formula; space group; case; measured; method; remark; result
zirconium mononitride; P63/mmc, hexagonal; (0001) in-plane biaxial strain of -1.6%; unstrained ZrN (Fm-3m): volume = 11.99 Å³/atom (diffraction); PBEsol; -; average volume per atom 11.5 Å³/atom
C2NbSi2TiZr2; Pmm2, orthorhombic; (010) in-plane biaxial strain of -0.8%; -; PBE; -; electronic density of states near the Fermi level (within about 0.2 eV) 0.487 states/eV per atom
Cd6Hg2MgZnTe10; Pm; -2% biaxial strain in the (001) plane; -; PET-MAD-S 1.6 (machine-learned potential); -; "energy relative to the unstrained structure 6.011 meV per atom; half-trace of the in-plane stress tensor (compression negative) -1.435 GPa"
Mn5FeSn2; Amm2; at 15 GPa; -; PBEsol; -; "cell length a 4.136 Å; b 5.231 Å; cell parameter along the c axis 9.059 Å; density 9.623 g/cm3; ⟨d_NN⟩ 2.449 Å"
GaSbSe2Te; -; 2D sheet; -; HSE06; -; theoretical electronic band gap 0.00 eV
MoS4Se4W3; Cm, monoclinic; +1.6% (100) biaxial strain, out-of-plane dimension fixed; -; GFN1-xTB (tight binding); -; CBM effective mass 0.81 m_e
Hf2Ti3N5; R-3m; -1% biaxial strain in the (0001) plane; -; PBE; -; average volume per atom 10.4 Å³/atom
Ag4AsH; R-3m, rhombohedral; -; -; PET-MAD-S 1.6 (machine-learned potential); -; average volume per atom 15.9 Å³/atom
Al3Ti2; R-3m, rhombohedral; -; -; SevenNet-l3i5 (machine-learned potential); -; heat of formation -0.13 eV atom⁻¹
Ge3PbSe4; Pm, monoclinic; -; -; rev-vdW-DF2; doubtful; CBM effective mass 0.23 m_e
LaNbO6Sr2; Amm2, orthorhombic; -; -; PBE; -; heat of formation -3.05 eV atom⁻¹
CuMgO2; Cm, monoclinic; -; -; PBEsol; -; magnetization M 0.03 Bohr magnetons per atom
FeMnNi6; P4/mmm, tetragonal; +2.4% (110) biaxial strain, out-of-plane dimension fixed; -; PBEsol; -; magnetization M 1.26 Bohr magnetons per atom
Br2KTl; P-3m1, trigonal; at the lattice parameters of KTlI2; -; PBE; without LO-TO splitting; ω_max(Γ) 87 cm^-1
AsBeLi; P4/nmm, tetragonal; +2.25% (110) biaxial strain, out-of-plane dimension fixed; -; PBEsol+D3(BJ); -; "energy relative to the unstrained structure 5.430 meV per atom; half-trace of the in-plane stress tensor (compression negative) 2.722 GPa"
Mo2N7W5; P-6m2, hexagonal; -; -; LDA; -; theoretical electronic band gap 0.00 eV
Al3GaN4; C2/m, monoclinic; (001) in-plane biaxial strain of -1%; -; PBEsol; -; "directional harmonic mean hole mass ⟨1/m_h*⟩⁻¹ 0.522 m_e; energy relative to the unstrained structure 2.701 meV per atom; half-trace of the in-plane stress tensor (compression negative) -4.204 GPa"
HfTi3O8; C2/m; -0.8% uniaxial strain along [001]; -; PBE; -; "cell length a 9.422 Å; b 6.087 Å; cell parameter along the c axis 4.670 Å; density 5.582 g/cm3; ⟨d_NN⟩ 1.974 Å; shortest bond length from Ti to its first coordination sphere 1.952 Å"
As2GaIn; P3m1, trigonal; -; Ga0.5In0.5As (alloy, F-43m): band gap = 0.75 eV; r²SCAN; doubtful: the gap is so narrow that the bands may be crossed or inverted; theoretical electronic band gap 0.05 eV
fluorite-type cobalt disilicide; -; -1.5% [110] uniaxial strain; -; GFN1-xTB (tight binding); without LO-TO splitting; ω_max(Γ) 342 cm^-1
O6PbSrTi2; P4/mmm, tetragonal; (001) in-plane biaxial strain of +1.5%; -; PBEsol; -; average volume per atom 12.2 Å³/atom
SnMgO2; P4mm; at 2 GPa; -; PBEsol+D3; doubtful: it relaxed to a cell whose proportions differ from the given one's by over 8%; theoretical electronic band gap 0.94 eV
Ga2MnNi; Fm-3m, cubic; -; -; LDA; doubtful; electronic density of states near the Fermi level (within about 0.2 eV) 0.607 states/eV per atom
Al3AsGa2P4; R3m, rhombohedral; -; -; LDA; -; theoretical direct band gap 1.230 eV
HgNa2Sn; F-43m, cubic; -; -; PBEsol; -; "electronic density of states near the Fermi level (within about 0.2 eV) 0.157 states/eV per atom; mean carrier speed at the Fermi energy 8.067 10⁵ m/s"
AlGa5Sb6; P3m1, trigonal; external pressure of 1.5 GPa; -; r²SCAN; -; "cell length a 4.309 Å; cell parameter along the c axis 21.06 Å; density 5.425 g/cm3; ⟨d_NN⟩ 2.632 Å; shortest bond length from Sb to its first coordination sphere 2.629 Å; distance from Sb to its farthest first-shell neighbor 2.653 Å"
berlinite AlPO4; P3121; -2% biaxial strain in the (0001) plane; -; LDA; doubtful; directional harmonic mean hole mass ⟨1/m_h*⟩⁻¹ 3.956 m_e
Hf2N4NbV; C2/m, monoclinic; -; -; SevenNet-l3i5 (machine-learned potential); -; "G_VRH 108.9 GPa; isotropic Young's modulus in the Voigt–Reuss–Hill (VRH) scheme 284.7 GPa; ν (Hill average) 0.307; polycrystalline P-wave velocity 6.062 km/s; isotropic aggregate V_S 3.196 km/s; Debye temperature from elastic constants 480.7 K"
CdHg4S5; I-4m2, tetragonal; -; -; PET-OMat-S (machine-learned potential); -; heat of formation -0.23 eV atom⁻¹
Ni2Ge; Pnma; -2.25% biaxial strain in the (001) plane; -; PBEsol; -; average volume per atom 11.4 Å³/atom
AlBN2; R3m, rhombohedral; (0001) in-plane biaxial strain of +2%; -; GW (G0W0@PBE); -; theoretical direct band gap 5.564 eV
GeSi11; P-4m2, tetragonal; (001) in-plane biaxial strain of +3.6%; -; HSEsol; doubtful: the step to a band edge, which was taken from another method's bands, may not hold here; theoretical electronic band gap 0.48 eV